HSE12 predicts that the point defect N<sub>O</sub> (next to 1 P) in serrabrancaite (H<sub>2</sub>MnO<sub>5</sub>P) (site fraction 1/20) (remark: not the ground state) has a theoretical widest gap near the Fermi level of 3.085 eV, a theoretical gap between filled and empty levels of 3.085 eV, a net spin moment of the cell of 15 μB and a largest spin moment on one atom of 3.505 μB.
r²SCAN+rVV10 gives the point defect Sb<sub>S</sub><sup>0</sup> (next to 1 H) in HS<sub>2</sub>Sb [#2] (supercell of 32 atoms) a theoretical widest gap near the Fermi level of 0.595 eV and a theoretical gap between filled and empty levels of 0.000 eV.
r²SCAN+D4 predicts that F substituting for O in RbAgO2 [Pmmm] (1 in 16) (remark: doubtful) has a theoretical widest gap near the Fermi level of 0.321 eV.
HLE17 gives Zn6S3SeTe2 [P1] a theoretical widest gap near the Fermi level of 1.737 eV and a theoretical gap between filled and empty levels of 1.737 eV.
GW (G₀W₀@r²SCAN) predicts that the point defect V<sub>O</sub><sup>0</sup> in CaCl2-type O<sub>2</sub>Pt (supercell of 24 atoms) has a theoretical widest gap near the Fermi level of 0.803 eV and a theoretical gap between filled and empty levels of 0.803 eV. In experiments on O2Pt (P-3m1), the band gap is 1.8 eV (nanostructure, quoted from Jin et al.).
LDA predicts that a neutral O vacancy (site 1 of 3) in ScBi3O6 [P21/c] (40-atom cell) has a theoretical widest gap near the Fermi level of 1.375 eV and a theoretical gap between filled and empty levels of 1.375 eV.
PBEsol predicts that the point defect S<sub>O</sub> in antifluorite CoLi<sub>6</sub>O<sub>4</sub> (site fraction 1/16) has a theoretical widest gap near the Fermi level of 0.452 eV and a theoretical gap between filled and empty levels of 0.452 eV.
MS-B86bl gives Cl<sub>2</sub>PdSe<sub>6</sub> [#14] a theoretical widest gap near the Fermi level of 1.345 eV and a theoretical gap between filled and empty levels of 1.345 eV.